Computed values

When orthorhombic Zn₃SeTe₂ (space group C222) (-1.5% biaxial strain in the (001) plane) is calculated with DFT-PBEsol, the atomic volume is 22.9 Å³/atom. We ran DFT-r2SCAN on tetragonal Rh₅Pt₄ (space group I4/mmm) (-0.75% uniaxial strain along [110]) and found that its atomic volume is 14.4 Å³/atom. When trigonal Hf₂CoCu₃Al₂ (space group P3m1) is calculated with DFT-PBEsol, the atomic volume is 14.6 Å³/atom. We ran DFT-PBEsol on Mn3Co2PtNi2 (space group Fmm2) (remark: doubtful) and found that its atomic volume is 11.5 Å³/atom. We ran PET-OMat-S (machine-learned potential) on tetragonal Fe₂Rh₅Pt (space group I4/mmm) (-1.5% biaxial strain in the (001) plane) and found that its atomic volume is 13.4 Å³/atom. We ran DFT-r2SCAN on tetragonal YCoIn₅ (space group P4/mmm) (+2.4% uniaxial strain along [001]) and found that its atomic volume is 22.3 Å³/atom. When rhombohedral LaCoH₆ (space group R3̄m) is calculated with BLYP, the atomic volume is 8.9 Å³/atom. We ran DFT-r2SCAN on rhombohedral Ga₅Al₃Bi₈ (space group R3m) and found that its atomic volume is 32.1 Å³/atom. When monoclinic ZnBi₂O₄ (space group C2/m) is calculated with DFT-HSE06, the atomic volume is 16.2 Å³/atom. We ran MACE-MPA-0+D3(BJ) (machine-learned potential) on chalcopyrite ZnGeAs2 (space group I-42d) (at 1 GPa) and found that its atomic volume is 22.3 Å³/atom. When ZnGeAs2 (I-42d) at ambient pressure is measured, the volume is 22.40 Å³/atom (diffraction). When trigonal Zr₃Pt₂NiGe₃ (space group P3m1) (-1% biaxial strain in the (11-20) plane) is calculated with PET-OMAD-S (machine-learned potential), the atomic volume is 18.2 Å³/atom. We ran HSE06+D3(BJ) on monoclinic C₂H₄N₄ (space group P2₁/c) (at 1.5 GPa) and found that its atomic volume is 9.6 Å³/atom. As measured, C2H4N4 (P21/c) at ambient pressure has a volume of 10.23 Å³/atom (200 K, diffraction). When AsSe (space group P21/c) is calculated with MACE-MPA-0+D3(BJ) (machine-learned potential), the atomic volume is 27.1 Å³/atom. Measurements on it find a volume of 26.65 Å³/atom (diffraction). We ran optPBE-vdW on tetragonal V₅Ir₄Pd (space group P4/mmm) and found that its atomic volume is 14.1 Å³/atom. We ran PET-OMat-S+D3(BJ) (machine-learned potential) on R-Nb₂O₅ (-1.2% uniaxial strain along [001]) and found that its atomic volume is 14.4 Å³/atom. When unstrained Nb2O5 (C2/m) is measured, the volume is 14.64 Å³/atom (diffraction). When tetragonal TiSiO₄ (space group I4₁/a) (+4.5% uniaxial strain along [110]) is calculated with MACE-MPA-0 (machine-learned potential), the atomic volume is 9.3 Å³/atom.